Simulation summary

Within r²SCAN+rVV10, HgGa2Te4 (space group Cmce) is found to have a net moment of 0.0 μB per atom.
Within r²SCAN, NaLi3WO5 (space group P-1) is found to have an energy of formation of -2.3 eV per atom.
Within PBEsol+DMFT at 600 K with a fixed double counting, paramagnetic, ThCo2Ni3 (space group P6/mmm) (double counting: fixed, kelvin: 600) is found to have a paramagnet's gap by DMFT of 0.0 eV, a mass enhancement by DMFT of 1.8, an electronic heat capacity coefficient γ by DMFT, per formula unit of 59.7 mJ/(mol K²), a paramagnet's largest lasting local moment along one axis by DMFT of 0.6 μB and a largest instantaneous local moment along one axis by DMFT of 1.52 μB.
When Co2SiO4 (olivine, Pnma) is measured, the ordered moment is 3.3 μB (for Co, neutron diffraction). Within r²SCAN, Co2SiO4 (space group I-42d) is found to have a largest atomic moment of 2.44 μB, a magnetisation of 0.00 T and a lead of parallel spins over the best other order of -17.5 meV per magnetic atom.
Within r²SCAN, LiMgAg3Al (space group I4/mmm) is found to have a net moment of 0.0 μB per atom.
Within HSE, Bi2TeS2 (space group R3m) is found to have a calculated least direct gap of 1.21 eV.
Experimentally, LaFeO3 (Pnma) has a volume of 12.11 Å³/atom (diffraction). orthorhombic LaFeO3 was studied in r²SCAN, where its volume equals 12 Å³ per atom.
Within GGA-PBE, CsTcO4 (space group I41/a) is found to have an energy of formation of -1.8 eV per atom.
Within r²SCAN, BaIr4Ge4 (space group I4/m) is found to have a volume of 19 Å³ per atom.
zircon-type NdVO4 (element: Li) was studied in r²SCAN, where its largest strain on filling it with Li equals 1.7 %, its mean voltage of filling it with Li equals 1.27 V and its capacity on filling it with Li equals 101 mAh/g.
Experimentally, LiTaO3 (trigonal, R3c) has a density of 7.451 g/cm³ (293 K). Within r²SCAN, paraelectric LiTaO3 is found to have a density of 7.39 g/cm³, an energy above competing phases of 17 meV/atom and a cohesive energy of 6.54 eV/atom.
ZrOsB (space group Pnma) (no spin) was studied in r²SCAN, where its bulk modulus equals 222 GPa.
ScNi (space group Pm-3m) was studied in r²SCAN, where its net moment equals 0.0 μB per atom.
Within r²SCAN, LuScNi2 (space group Pmmn) is found to have a shear modulus of 30 GPa and a Young's modulus of 83 GPa.
EuCuTeF (space group P4/nmm) was studied in r²SCAN+rVV10 (remark: the magnetic order is undecided), where its largest atomic moment equals 6.74 μB, its magnetisation equals 1.03 T and its lead of parallel spins over the best other order equals 0.0 meV per magnetic atom.
Within GGA-PBE, Cs2PtHg (space group Fm-3m) is found to have a net moment of 0.0 μB per atom.